Computed values

PBE predicts that ordered Sn₀.₂₅Si₀.₂₅Ge₀.₅O₂ (P1̄, no. 2) has a cell volume per atom of 10.0 Å3/atom.
PBE predicts that Ti3Zn (Pmm2) (+1.5% biaxial strain in the (001) plane) has a cell volume per atom of 16.8 Å3/atom.
PET-OMat-S (machine-learned potential) predicts that GeZn2PAs (P4mm) has a cell volume per atom of 20.9 Å3/atom.
PBEsol predicts that ScNO₄ (I4̄, no. 82) has a cell volume per atom of 10.0 Å3/atom.
MACE-MPA-0 (machine-learned potential) predicts that LiCdSn (P63/mmc) has a cell volume per atom of 22.8 Å3/atom.
PBE+D3(BJ) gives ordered InSe₀.₅S₀.₅ (P3m1, no. 156) (P = 3 GPa) a cell volume per atom of 25.6 Å3/atom.
PBEsol gives TaNbN (P4/nmm, no. 129) ([110] axis strained uniaxially by -0.8%) a cell volume per atom of 12.8 Å3/atom.
In the lab, unstrained AlAs (F-43m) shows a volume of 22.67 Å³/atom (diffraction). PBEsol gives rock-salt AlAs (Fm-3m) (-1.5% biaxial strain in the (001) plane) a cell volume per atom of 17.7 Å3/atom.
SevenNet-l3i5 (machine-learned potential) gives TiMo (Cmmm, no. 65) ([010] axis strained uniaxially by +1%) a cell volume per atom of 16.1 Å3/atom.
PBE predicts that SrHfO₃ (Pnma, no. 62) has a cell volume per atom of 13.9 Å3/atom.
PET-OMat-S (machine-learned potential) predicts that Cu₃TaAs₂I₂ (Cmm2, no. 35) has a cell volume per atom of 25.7 Å3/atom.
PBEsol predicts that Cd2CuGeO4 (Cm) has a cell volume per atom of 13.9 Å3/atom.
MACE-MPA-0 (machine-learned potential) predicts that In₂AlN₂As (Pm, no. 6) has a cell volume per atom of 17.3 Å3/atom.
PBE+U gives LiEuSb (Pnma, no. 62) a cell volume per atom of 27.0 Å3/atom.
RPBE gives Cu₄SiCO₆ (C2, no. 5) a cell volume per atom of 15.3 Å3/atom.
PBEsol gives ordered Li₄Si₀.₅Ge₀.₅O₄ (Amm2, no. 38) ([010] axis strained uniaxially by +1.6%) a cell volume per atom of 9.4 Å3/atom.
PBEsol predicts that HfTa₃O₈ (Pmmm, no. 47) ([010] axis strained uniaxially by -1.5%) has a cell volume per atom of 11.8 Å3/atom.
PBE+D3 gives ordered Mg₀.₅Zn₀.₅Te (P3m1, no. 156) a cell volume per atom of 30.8 Å3/atom.
rigid-ion Morse (force field) predicts that ordered Mg₀.₂₅Zn₀.₇₅O (Cm, no. 8) ([001] axis strained uniaxially by -0.5%) has a cell volume per atom of 11.7 Å3/atom.
r2SCAN gives KSnI₂Br (Amm2, no. 38) (P = 3 GPa) a cell volume per atom of 39.7 Å3/atom.
PBEsol predicts that Hg₂PF (R3m, no. 160) has a cell volume per atom of 23.1 Å3/atom.
PBEsol predicts that CoNi3Ge2Si2 (Pm) (+1% uniaxial strain along [001]) has a cell volume per atom of 12.4 Å3/atom.
rVV10 predicts that CuGeO₂ (P4/nmm, no. 129) has a cell volume per atom of 13.9 Å3/atom.
SCAN gives CdCu₅ (P6/mmm, no. 191) a cell volume per atom of 13.5 Å3/atom.